Simulation summary

monoclinic ordered CsGaSe0.5Te1.5 (space group C2) by PBEsol -> mean atomic volume 37 Å³ per atom
trigonal ordered AlP0.5As0.5 (space group P3m1) by r2SCAN (remark: without LO-TO splitting) -> ω_max(Γ) 418 cm^-1
orthorhombic Rb2P2SO5 (space group Imm2), using the Cs2P2SO5 cell parameters by PBEsol -> computed lowest direct band-gap energy E_dir 3.928 eV
beta-Si3N4 (space group P63/m), external pressure of 3 GPa by PBEsol -> wavenumber of the lowest-lying optical phonon at the Brillouin zone centre (negative if imaginary) 171.4 cm^-1, direction-averaged lattice contribution to the thermal conductivity at 300 K 147.6 W m⁻¹ K⁻¹, κL perpendicular to c at 300 K 98.34 W m⁻¹ K⁻¹, c-axis κ_lat at 300 K 246.1 W m⁻¹ K⁻¹, isotopically pure lattice thermal conductivity κ_pure at 300 K, averaged over x, y and z 153.6 W m⁻¹ K⁻¹; vs measured: Si3N4 (P63/m) at ambient pressure: thermal conductivity = 30 W/(m K) (ceramic, hot-pressed, average of commercial grades), thermal conductivity = 69 W/(m K) (in the basal plane, 300 K); Si3N4 (β, P63/m) at ambient pressure: thermal conductivity = 180 W/(m K) (along c, individual grain in sintered ceramic, thermoreflectance microscopy)
Hf4BN (space group Cmmm) by PBEsol -> heat of formation -0.8 eV per atom
SrMg2N2 (space group P-3m1), -1.5% uniaxial strain along [1-100] by PET-OMat-S (machine-learned potential) -> energy relative to the unstrained structure 1.773 meV atom⁻¹, axial stress under uniaxial loading (tensile positive) -2.557 GPa
TaAsO (space group P21/c) by r2SCAN -> computed bandgap 0.0 eV
hexagonal LiRh6Si4 (space group P-6m2) by r2SCAN -> computed bandgap 0.0 eV
tetragonal SrZnPdGe2 (space group I-4m2) by PET-MAD-S 1.6 (machine-learned potential) -> wavenumber of the lowest-lying optical phonon at the Brillouin zone centre (negative if imaginary) 41.50 cm^-1
LiFeI4 (space group I-4) by PBEsol (remark: not the ground state) -> hole effective mass mh* harmonically averaged over directions 0.772 m_0, VRH shear modulus G 3.56 GPa, Hill-averaged Young's modulus 9.10 GPa, elastic stiffness constant C11 10.38 GPa, elastic stiffness constant C12 2.88 GPa, elastic stiffness constant C13 6.26 GPa
Sn2Ge3C (space group Cm) by LDA (remark: doubtful: it includes the strain energy of another functional's geometry) -> heat of formation 0.4 eV per atom
NaAg4Cl5 (space group I4/mmm), +1.5% uniaxial strain along [001], other dimensions held by HSE06 -> mean nearest-neighbour (NN) spacing 2.806 Å, smallest first-neighbour distance of sodium 2.806 Å, largest Na–ligand distance in the first coordination shell 2.868 Å
MgAg2SiS4 (space group Pmn21) by AM05 -> heat of formation -0.6 eV per atom
cubic MgPo (space group F-43m) by SOGGA11 -> mean atomic volume 39 Å³ per atom
monoclinic K2CaIBr3 (space group Cm) by r2SCAN -> εs 7
cubic Sr2IrNiO6 (space group Fm-3m) by PBEsol -> net magnetization 0.5 μB/atom